Calculated properties

When MgAl2Ga (I-4m2) is calculated with MACE-MPA-0 (machine-learned potential), the volume is 18 Å³ per atom. We ran HSE06 on Ba2SeTe (P4/nmm, no. 129) and found that its volume is 46 Å³ per atom. When unstrained Cu2ZnSnS4 (I-4) is measured, the volume is 20.02 Å³/atom (293 K, diffraction). When Cu2ZnSnS4 (I-42m, no. 121) (uniaxially strained by +2.25% along [110]) is calculated with MACE-MPA-0+D3(BJ) (machine-learned potential), the volume is 20 Å³ per atom. We ran MACE-MPA-0 (machine-learned potential) on Hf3Cr2C2N3 (R3m, no. 160) and found that its volume is 11 Å³ per atom.